[r²SCAN+SOC] Pd₄CuAl₃(110) surface (P4/mmm), thickness t = 8.6 Å (remark: doubtful): density of states within about 0.2 eV of the Fermi level = 0.340 states/eV per atom
[r²SCAN+SOC] SrIrZnSn(112̄0) surface (R3m), thickness t = 8.8 Å: density of states within about 0.2 eV of the Fermi level = 0.414 states/eV per atom
[DFT-r2SCAN] LaAsS (Pnma), P substitutional on S (P_S), substitution level 1/8: net spin moment of the cell = 1 μB, largest spin moment on one atom = 0.474 μB
[DFT-r2SCAN] V5S8 (C2/m): largest spin moment on one atom = 1.929 μB [measured: ordered moment 1.5 μB (for V, neutron diffraction)]
[r²SCAN+SOC] TaPt₈(110) surface (I4/mmm), thickness t = 17.7 Å: density of states within about 0.2 eV of the Fermi level = 0.903 states/eV per atom
[r²SCAN+SOC] Ti3Ir2Ge3 (P-62m), (10-10) surface, 18.3 Å film: work function = 4.65 eV
[PBEsol+DMFT] chalcopyrite CuGaTe2 (I-42d), Mn substituting for Cu, 1 in 8: largest lasting moment of a d shell in the paramagnet = 4.758 μB, largest instantaneous moment of a d shell = 4.785 μB
[GW (G₀W₀@r²SCAN)] Ga₂B₃N₅ (Cm), neutral Ga vacancy (V_Ga) (site 2 of 2), 30-atom host supercell: computed widest gap near the Fermi level = 2.181 eV, computed gap between filled and empty levels = 0.855 eV
[DFT-r2SCAN] TaGa₂Al (I4/mmm): density of states within about 0.2 eV of the Fermi level = 0.154 states/eV per atom, mean Fermi velocity = 3.465 10⁵ m/s
[vdW-DF-C09] Zr₂Ti₂CuAg (Pm) (remark: doubtful: it includes the strain energy of another functional's geometry): energy of mixing from ZrTiAg and ZrTiCu in the I4mm structure = 24.78 meV/atom
[r²SCAN+SOC] HfTaNb₂S₈, Te substitutional on S (Te_S) (next to 2 Nb and 1 Ta) in a sheet, substitution level 1/24: density of states within about 0.4 eV of the Fermi level = 0.367 states/eV per atom
[SOGGA11] BaFeS2O8 (P-3): computed widest gap near the Fermi level = 1.727 eV, computed gap between filled and empty levels = 0.022 eV
[DD-r²SCANH] Ca3ZnO4 (Pmn21), neutral O vacancy (site 2 of 3), 32-atom cell: computed widest gap near the Fermi level = 3.312 eV, computed gap between filled and empty levels = 3.312 eV
[vdW-DF2] Hf₄CN₃ (P3̄m1) (remark: doubtful: it includes the strain energy of another functional's geometry): formation energy = -1.41 eV per atom
[DFT-PBEsol] ordered Ge₀.₇₅Si₀.₂₅ (Pmm2): volume = 22.0 Å³ per atom
[DFT-PBEsol] Cu₂AlTeSe₂ (Cmc2₁): bulk modulus = 69 GPa